DFT results

We ran r2SCAN on TaMn2Co3(010) surface in Cmmm, No. 65 (film thickness 6.2 Å) and found that its magnetic moment is 1.73 μB/atom. We ran mBEEF on Mg2Er in P63/mmc, No. 194 and found that its magnetic moment is 0.89 μB/atom. We ran r2SCAN on the (110) surface of NpTe in Pm-3m (10.4 Å film) and found that its magnetic moment is 2.47 μB/atom. We ran PBEsol on Fe2Co3Ga(10-10) surface in P-3m1, No. 164 (film thickness 3.4 Å) and found that its magnetic moment is 1.61 μB/atom. When the (110) surface of FeCo3Ga2 in P4/mmm (8.0 Å film) is calculated with HSE12s (remark: doubtful: the cells may be in different spin or electronic states, so their differences needn't come from the stated change), the magnetic moment is 1.40 μB/atom. When a two-dimensional (2D) nanosheet of FePbO3 in R-3, No. 148 (1L) is calculated with LDA, the magnetic moment is 0.40 μB/atom. When BaSrLa2CoTe2O12 in R3, No. 146 is calculated with r2SCAN+rVV10, the magnetic moment is 0.16 μB/atom. We ran PBEsol on Fe2Al(001) surface in I41/amd, No. 141 (film thickness 22.3 Å) and found that its magnetic moment is 1.37 μB/atom. When SmCu2Sn2 in P4/nmm, No. 129 is calculated with mTASK, the magnetic moment is 1.20 μB/atom. When a (110) film of TiAg2Al (about 8 Å thick) is calculated with rMS-RPBEl, the magnetic moment is 0.37 μB/atom. When NbFeGe(010) surface in Pnma, No. 62 (film thickness 7.6 Å) is calculated with r2SCAN, the magnetic moment is 0.72 μB/atom. When Rb2VF2Br4 in I4/mmm, No. 139 is calculated with HSE06, the magnetic moment is 0.11 μB/atom. When PuB2C in R-3m, No. 166 is calculated with PBEsol+SOC, the magnetic moment is 0.98 μB/atom. We ran PBEsol+SOC on CeAu4Zn2 in I4/mmm and found that its magnetic moment is 0.06 μB/atom. When PrMnGe in P4/nmm, No. 129 is calculated with PBEsol, the magnetic moment is 1.38 μB/atom. When FeRu2Sn3 in Imma, No. 74 is calculated with optB86b-vdW, the magnetic moment is 0.50 μB/atom. When CrAsTe(100) surface in Pca21, No. 29 (film thickness 6.3 Å) is calculated with PBEsol, the magnetic moment is 1.00 μB/atom. We ran PBEsol on MnFe2Ge in I4/mmm, No. 139 and found that its magnetic moment is 0.75 μB/atom. In experiments on MnFe2Ge (alloy, P63/mmc), the saturation moment per atom is 1.375 μB (saturation magnetization). We ran r2SCAN on HoAu2(001) surface in I4/mmm, No. 139 (film thickness 4.5 Å) and found that its magnetic moment is 1.28 μB/atom. When Fe3CoNi(11-20) surface in R3m, No. 160 (film thickness 6.1 Å) is calculated with PBEsol (remark: not the ground state), the magnetic moment is 2.08 μB/atom. We ran r2SCAN on MnFe3CoNi in P4mm and found that its magnetic moment is 2.21 μB/atom. When Cu4Pd2Co8NiPt in I4/mmm is calculated with r2SCAN, the magnetic moment is 1.07 μB/atom. When Eu5Pd2(100) surface in C2/c, No. 15 (film thickness 8.2 Å) is calculated with PBEsol, the magnetic moment is 5.14 μB/atom. We ran r2SCAN+rVV10 on Cu4CoSi2S7 in C2, No. 5 (remark: not the ground state) and found that its magnetic moment is 0.21 μB/atom.